{"formula": "Tc2OsC", "sg": "P-6m2", "xc": "r²SCAN", "volume per atom [Å³/atom]": 12}
{"formula": "Pt2MoO4", "sg": "C2/c", "xc": "r²SCAN", "formation energy [eV atom⁻¹]": -1.3}
{"formula": "BaSeO3", "sg": "Cc", "xc": "DD-RSH-CAM with spin-orbit coupling", "theoretical energy band gap [eV]": 5.7}
{"formula": "ScMo2B4P", "sg": "P-6m2", "xc": "r²SCAN", "volume per atom [Å³/atom]": 10}
{"formula": "Sn3W2O9", "sg": "P-1", "xc": "r²SCAN", "G-modulus [GPa]": 10, "elastic modulus [GPa]": 25}
{"formula": "Ta5Se8", "sg": "P63/mmc", "case": "gap: HSE06", "xc": "Meep, on r2SCAN+rVV10", "mask's best-focus shift between two pitches [nm]": 5.0, "image contrast of the mask's dense lines [%]": 96.6}
{"formula": "MgGa2GeN4", "sg": "Pmn21", "case": "(110) surface", "xc": "r²SCAN", "E_vac − E_VBM [eV]": 5.3}
{"formula": "ordered Cd0.5Zn0.5O", "sg": "P3m1", "xc": "r²SCAN", "net magnetization [Bohr magnetons per atom]": 0.0}
{"formula": "IrPTe", "sg": "Pbca", "xc": "HSE06", "theoretical energy band gap [eV]": 1.6}
{"formula": "Li2CuVS4", "sg": "P-42m", "xc": "r²SCAN", "density [g/cc]": 2.26, "energy above the convex hull of competing phases [meV per atom]": -2, "atomization energy per atom [eV atom⁻¹]": 4.03}
{"formula": "CaCuSF", "sg": "P4/nmm", "xc": "HSE06", "theoretical smallest direct band-gap energy Eg,dir [eV]": 2.91}
{"formula": "normal spinel MgIn2O4(3 1 0)", "xc": "r²SCAN", "remark": "may be polar", "surface energy σ [J m⁻²]": 1.4}
{"formula": "Fe3Ni2", "sg": "I4/mmm", "xc": "r²SCAN", "G-modulus [GPa]": 52, "elastic modulus [GPa]": 142, "expt.": "Fe0.60Ni0.40 (alloy, Fm-3m): shear modulus 72 GPa (paramagnetic-state modulus)"}
{"formula": "CaPb4Se5", "sg": "I4/m", "case": "temperature: 600, bands: hse06, doping: 19", "xc": "r2SCAN's bands fitted to HSE06's (with spin-orbit coupling)", "HSE06+SOC band gap of the bands used (negative for band overlap) [eV]": 0.91}
{"formula": "TiMo2C2(10-12)", "sg": "P-3m1", "xc": "r²SCAN", "work function Φ [eV]": 4.2}
{"formula": "SrW6Br6Cl8", "sg": "R-3", "case": "temperature: 300", "xc": "Boltzmann equation in the hybrid HSE06", "HSE06 lattice thermal conductivity κ_lat at 300 K, averaged over x, y and z [W m⁻¹ K⁻¹]": 0.38, "lowest principal lattice thermal conductivity (LTC) at 300 K from an HSE06 phonon BTE calculation [W m⁻¹ K⁻¹]": 0.38, "ratio of maximum to minimum directional lattice thermal conductivity at 300 K from the Boltzmann transport equation with HSE06": 1.00, "average fractional linewidth Γ/ω at T = 300 K from the HSE06 phonon BTE [%]": 3.10, "relative coherence contribution to the lattice thermal conductivity at 300 K (BTE, HSE06) [%]": 29.96}
{"formula": "K5Ba2Te3", "sg": "R3m", "xc": "r2SCAN+rVV10", "reflectance difference between polarizations at 633 nm [points]": 0}
{"formula": "BeGeS2Cl2", "sg": "I41/a", "xc": "r²SCAN", "theoretical energy band gap [eV]": 3.3}
{"formula": "Ni3InGe2", "sg": "P6/mmm", "case": "spin-orbit: if heavy", "xc": "phonons alone in r2SCAN, at 300 K", "phonon-limited electrical resistivity at 300 K (r2SCAN, including any spin-orbit correction) [μΩ cm]": 12.91, "r2SCAN electron mean free path at 300 K, including any spin-orbit correction [nm]": 12.4}
{"formula": "Cu3Ge2Si3P6(1 1 0)", "sg": "I-43m", "xc": "r²SCAN", "work function Φ [eV]": 4.9}
{"formula": "Y2InSi2", "sg": "P4/mbm", "xc": "revTPSS", "net magnetization [Bohr magnetons per atom]": 0.0}
{"formula": "Rb2ZrAs2", "sg": "P-4m2", "xc": "r2SCAN+rVV10", "volume per atom [Å³/atom]": 32}
{"formula": "Zr3Hg", "sg": "Pm-3n", "xc": "r²SCAN", "volume per atom [Å³/atom]": 22, "expt.": "volume 21.48 Å³/atom (diffraction)"}
{"formula": "La2NiP2(10-12)", "sg": "P63/mmc", "case": "spin polarisation off", "xc": "r²SCAN", "surface energy σ [J m⁻²]": 1.1}
{"formula": "Sc4Ga4Ti7GeNb4Sb4O48", "sg": "Cm", "xc": "Meep, on r2SCAN with the gap of HSE06", "extinction ratio of the wire grid at 193 nm [dB]": 54.5}
{"formula": "BaSiO3", "sg": "P212121", "xc": "r²SCAN", "ion-clamped dielectric constant (r²SCAN)": 2.84}
{"formula": "TiNbB4(0001)", "sg": "P6/mmm", "xc": "GGA-PBEsol", "surface energy σ [J m⁻²]": 3.8}
{"formula": "Pb4MgSe5", "sg": "C2/m", "xc": "r2SCAN+rVV10", "G-modulus [GPa]": 29, "elastic modulus [GPa]": 74}
{"formula": "Mg4P6N12Te", "sg": "P63mc", "case": "(11-20) surface", "xc": "r²SCAN", "E_vac − E_VBM [eV]": 5.2}
{"formula": "YSnS2", "sg": "R-3m", "xc": "r2SCAN+rVV10, for the best-conducting or the mean polarisation", "remark": "above a zero of ε1 at 2.04 eV that is too damped to count", "lowest plasmon energy ħω_p (highest-conductivity or averaged polarization) [eV]": 16.62}
{"formula": "InWO4", "sg": "Pnma", "case": "compare: mixture", "xc": "LDA", "V_LDA [Å³/atom]": 13.69, "E_f (LDA) [eV atom⁻¹]": -2.082}
{"formula": "In3SnO6", "sg": "Ia-3", "xc": "r2SCAN+rVV10", "net magnetization [Bohr magnetons per atom]": 0.0}